Computed values

hexagonal Ca4N2ClI in P-6m2, -3% uniaxial strain along [11-20], other dimensions held by GW (G0W0 from r2SCAN) → calculated Eg 3.81 eV
monoclinic AgBaIBr2 in C2/m by PBEsol → isotropic aggregate VP 2.614 km s⁻¹, transverse sound velocity vt of the polycrystalline aggregate 1.283 km s⁻¹, Debye characteristic temperature from elastic data 131.4 K
rhombohedral Al3Sc4N7 in R-3m by HSE06 → electron effective mass m* 0.39 m_0
tetragonal Mg2Au2Y in I4/mmm, on the lattice of YAu2Al2 by r2SCAN → nearest-neighbor distance averaged over all atoms 2.720 Å, average distance from the Mg site to its 8 nearest neighbors 2.758 Å
orthorhombic NiNb5 in Cmmm by MACE-MPA-0 (machine-learned potential) (remark: without LO-TO splitting) → highest-frequency Γ mode without LO–TO splitting 207 cm⁻¹
cubic CuNiTe in F-43m, at 10 GPa by HSE06 → near-Fermi-level density of states (DOS, window half-width ≈ 0.2 eV) 0.349 states/eV per atom, mean Fermi speed 8.752 10⁵ m/s
monoclinic Pb4Sr2Te5S in C2/m by PBEsol → electron effective mass m* 0.19 m_0
tetragonal Zr2LaBaO6 in P4/mmm by HSE06 → calculated Eg 0.00 eV
Hf2VRu in P4/mmm by PBEsol (remark: not the ground state; without LO-TO splitting) → highest-frequency Γ mode without LO–TO splitting 235 cm⁻¹
GdSnC in P4/nmm by r2SCAN → bulk elastic modulus 39 GPa
GaS in R-3m, -1% uniaxial strain along [0001] by HSE06+D3(BJ) → calculated Eg 2.34 eV [experimental value: GaS (3-layer polytype, R-3m): band gap 2.55 eV (film, room-temperature photoluminescence)]
monoclinic Rb4Cs2OTe2 in C2/m by SevenNet-l3i5 (machine-learned potential) → mean atomic volume 40.3 Å³ per atom
hexagonal NiTiSb in P63mc by PBEsol+DMFT → largest persistent d-electron local moment in the paramagnet 0.222 μB, maximum instantaneous local moment of a d shell 1.673 μB, quasi-particle mass in units of the bare band mass 1.272
rhombohedral barium titanate by PET-OMAD-S (machine-learned potential) → lattice thermal conductivity at 300 K, averaged over x, y and z 6.743 W/(m K), lattice contribution to the thermal conductivity normal to the c axis at 300 K 7.020 W/(m K), κL,c(300 K) 6.188 W/(m K), mean phonon thermal conductivity κph at 300 K, excluding phonon-isotope scattering 6.768 W/(m K) [experimental value: BaTiO3 (P4mm): thermal conductivity 0.048 W/(cm K) (polycrystal, 300 K), thermal conductivity 3.9 W/(m K) (single crystal, in the basal plane, 295 K, frequency-domain thermoreflectance), thermal conductivity 2.6 W/(m K) (single crystal, along c, 295 K, frequency-domain thermoreflectance)]
BeCN2 in I-4m2, +4.5% biaxial strain in the (001) plane by PBEsol → calculated minimum direct energy gap 4.061 eV
rhombohedral Mo2VHf2 in R-3m, +2.4% uniaxial strain along [11-20] by r2SCAN → near-Fermi-level density of states (DOS, window half-width ≈ 0.2 eV) 1.026 states/eV per atom, E_strain 3.412 meV/atom, axial stress under uniaxial loading (tensile positive) 2.752 GPa
trigonal Al2Ga3TlN6 in P3m1 by rev-vdW-DF2 (remark: doubtful: the gap is so narrow that the bands may be crossed or inverted) → calculated minimum direct energy gap 0.059 eV
Ta2Nb2As5P3 in P1 by r2SCAN → average distance from P to its 6 nearest neighbors 2.679 Å
rhombohedral ordered InAs0.2Sb0.8 in R3m by r2SCAN (remark: without LO-TO splitting) → highest-frequency Γ mode without LO–TO splitting 207 cm⁻¹
orthorhombic PdB in Cmcm by HISS → near-Fermi-level density of states (DOS, window half-width ≈ 0.2 eV) 0.243 states/eV per atom, mean Fermi speed 7.954 10⁵ m/s
stannite-type SnHgCu2Te4, +1.5% shear strain between [110] and [001] by MACE-MPA-0 (machine-learned potential) → lowest zone-center optical phonon frequency (negative if imaginary) 38.73 cm⁻¹
trigonal TaHf3P4 in P3m1 by PBEsol → bulk elastic modulus 165 GPa
Mn3Pt in R-3m by PET-OMat-S (machine-learned potential) → mean atomic volume 13.1 Å³ per atom [experimental value: Mn3Pt (Pm-3m): volume 14.08 Å³/atom (diffraction)]
tetragonal BeO (beryllium oxide) in P42/mnm, -1% uniaxial strain along [110] by r2SCAN (remark: without LO-TO splitting) → highest-frequency Γ mode without LO–TO splitting 999 cm⁻¹ [experimental value: unstrained BeO (bromellite, P63mc): highest zone-centre phonon 1097 cm⁻¹ (Raman)]
Cs2SbOF5 in I4mm by evGW0@r2SCAN → calculated Eg 7.24 eV
YLuCo2 in Pm by LDA → calculated Eg 0.00 eV
Cu2Al2SeS3 in C2, +1% uniaxial strain along [010] by r2SCAN → E_strain 0.383 meV/atom, axial stress under uniaxial loading (tensile positive) 0.644 GPa
SrCaSc2P2O2 in Pm by r2SCAN → formation energy -2.33 eV atom⁻¹
HfTiS2Se2 in C2/m by optB88-vdW → mean atomic volume 22.3 Å³ per atom
Bi2Te2SeS in P-1, on the lattice of Sb2Te2SeS by PBEsol → nearest-neighbor distance averaged over all atoms 2.693 Å, average distance from the Bi site to the atoms in its nearest-neighbour shell 2.959 Å
tetragonal PtCaSiGe2 in I4mm, +1.2% biaxial strain in the (110) plane by r2SCAN → lowest zone-center optical phonon frequency (negative if imaginary) 100.5 cm⁻¹
W2Si in P-3m1 by HSE06 → near-Fermi-level density of states (DOS, window half-width ≈ 0.2 eV) 0.496 states/eV per atom, mean Fermi speed 7.321 10⁵ m/s